[PET-OMat-S (machine-learned potential)] ZrO2 [Pca21], +2% biaxial strain in the (100) plane, other dimensions held: elastic strain energy = 13.61 meV/atom, mean biaxial stress (tension positive) = 8.947 GPa
[PBEsol] ordered In₀.₂Al₀.₈N [R3̄m]: single-crystal elastic constant C33 = 585.4 GPa, single-crystal elastic constant C44 = 157.4 GPa, VRH Poisson's ratio = 0.204, longitudinal wave speed c_L in a polycrystal = 9.489 km/s, transverse wave speed c_T in a polycrystalline solid = 5.785 km/s, Debye temperature derived from elastic moduli = 910.2 K
[PET-OMat-S (machine-learned potential)] ordered Hf₀.₅Zr₀.₅MoO₄ [Pmmm]: bulk elastic modulus = 251 GPa
[PBEsol] ordered Ta₀.₅Nb₀.₅N [P6̄m2], +4.5% uniaxial strain along [11-20], other dimensions held: mean nearest-neighbour (NN) spacing = 2.217 Å, minimum first-shell distance around Ta = 2.212 Å, maximum distance from Ta to its first-shell neighbors = 2.260 Å
[PBE] InGaP2 [P3m1]: effective mass of electrons = 0.07 m₀; vs experiment: InGaP2 (alloy, F-43m): electron mass = 0.092 m_e (film, optically detected cyclotron resonance)
[r²SCAN+rVV10] Fe₃CoB₄ [Pm]: magnetic moment per atom = 0.67 Bohr magnetons per atom
[rev-vdW-DF2] WVS₂Se₂ [P3m1], +2.4% biaxial strain in the (0001) plane, other dimensions held: magnetic moment per atom = 0.13 Bohr magnetons per atom
[PET-MAD-S 1.6 (machine-learned potential)] LiInTa₂N₄ [I4̄m2]: isotropic shear modulus μ (Hill approximation) = 131.7 GPa, Young's modulus (Voigt–Reuss–Hill average) = 334.3 GPa, single-crystal elastic constant C11 = 496.1 GPa, single-crystal elastic constant C12 = 207.8 GPa, single-crystal elastic constant C13 = 104.0 GPa, single-crystal elastic constant C33 = 387.1 GPa
[rVV10] SnHfS₄ [P3m1]: m_h* (harmonic average over directions) = 0.859 m₀
[PET-OMat-S (machine-learned potential)] ordered In₀.₂Ga₀.₆Al₀.₂As [R3m] (remark: without LO-TO splitting): highest-frequency Γ mode without LO–TO splitting = 352 cm^-1
[PBEsol] ordered Mg₀.₅Zn₀.₅Se [P3m1], -1.6% biaxial strain in the (0001) plane: static relative permittivity = 8.6
[PBE] ordered Ga₀.₅Al₀.₅P₀.₅Sb₀.₅ [Pmm2]: average volume per atom = 25.2 A^3/atom
[MS2] WCS [C2/m], at 10 GPa: density of states within about 0.2 eV of the Fermi energy = 0.358 states/eV per atom
[PBE] Ga₂SiO₅ [Pnnm], -0.5% biaxial strain in the (010) plane: average volume per atom = 12.1 A^3/atom
[RPBE] Ga₄Al₂P₅As [Cm], -2% biaxial strain in the (001) plane: m_h* (harmonic average over directions) = 0.301 m₀, elastic strain energy = 8.215 meV/atom, mean biaxial stress (tension positive) = -3.004 GPa
[HSE06@PBE] ordered Cd₀.₅Zn₀.₅Se₀.₇₅Te₀.₂₅ [Cm], -1.5% biaxial strain in the (001) plane: calculated minimum direct band gap = 1.053 eV
[optB88-vdW] Ta₂V₂CN₃ [P3m1]: density of states within about 0.2 eV of the Fermi energy = 0.412 states/eV per atom
[PBE] Ti₂NbCu₃ [P3m1], at 15 GPa: density of states within about 0.2 eV of the Fermi energy = 0.947 states/eV per atom
[PET-OMat-S (machine-learned potential)] ordered Sn₀.₅Si₀.₅C [P6₃mc], -0.5% uniaxial strain along [0001]: average volume per atom = 13.3 A^3/atom
[PBEsol] Co₂ZrSi₂ [I4/mmm], +3% uniaxial strain along [001]: average transverse strain = -0.770 %
[TPSS] Ta₂MoN₃ [P6̄]: calculated energy band gap = 0.00 eV
[PBEsol] CoNi2Si6 [Immm]: average volume per atom = 12.7 A^3/atom
[PBEsol] Hf2SnSiO8 [Pm]: effective mass of electrons = 0.43 m₀
[PET-OMAD-S (machine-learned potential)] ordered In₀.₂₅Ga₀.₅Al₀.₂₅Sb [Pm]: bulk elastic modulus = 47 GPa
[HSE06+D3(BJ)] SrTiO₃ [P4mm]: calculated minimum direct band gap = 3.805 eV; vs experiment: SrTiO3 (cubic perovskite, Pm-3m): smallest direct gap = 3.77 eV (single crystal, 300 K, spectroscopic ellipsometry)
[PET-OMat-S (machine-learned potential)] TiAs [P6₃/mmc], +2% biaxial strain in the (0001) plane, other dimensions held: elastic strain energy = 10.51 meV/atom, mean biaxial stress (tension positive) = 4.642 GPa
[r²SCAN+rVV10] ordered WS₀.₂₅Se₁.₇₅ [Cm]: calculated minimum direct band gap = 1.428 eV
[MS2] ordered Ga₂.₅Al₀.₅N₂P [Cm], -2% biaxial strain in the (001) plane: calculated energy band gap = 0.00 eV
[WC] CoPb [Pm3̄m]: magnetic moment per atom = 0.46 Bohr magnetons per atom
[PBE+D3(BJ)] trigonal Te, +1.5% biaxial strain in the (0001) plane, other dimensions held (remark: without LO-TO splitting): highest-frequency Γ mode without LO–TO splitting = 127 cm^-1; vs experiment: unstrained Te (crystalline tellurium, P3121): highest zone-centre phonon = 142 cm⁻¹ (Raman scattering)
[PET-OMat-S (machine-learned potential)] WSi₄C₅ [R3m] (remark: without LO-TO splitting): highest-frequency Γ mode without LO–TO splitting = 851 cm^-1
[PBE] ScPdZnAl [F-43m] (remark: without LO-TO splitting): highest-frequency Γ mode without LO–TO splitting = 250 cm^-1